Simulation summary

We ran DFT (PBEsol) on a neutral Li interstitial in Li8O6Pb in No. 148 (30-atom supercell, elemental reference states) and found that its formation energy E_f is -0.1 eV.
When rhombohedral LiNbO3 in No. 161 is calculated with MACE-MPA-0+D3(BJ) (machine-learned potential), the average volume per atom is 11 Å3/atom. In experiments on it, the volume is 10.62 Å³/atom (diffraction).
When a sheet of Mg2Fe2Cl2I5Br is calculated with r2SCAN meta-GGA, the largest local magnetic moment (spin contribution) is 3.534 μB and the alloy formation energy referenced to the corresponding MgFeClBr3 and MgFeClI3 sheets is -4.082 meV per atom.
We ran DFT (PBEsol) on the (100) surface of AlGa2N3 in No. 44 (film thickness 6.3 Å) and found that its electron affinity is 3.9 eV.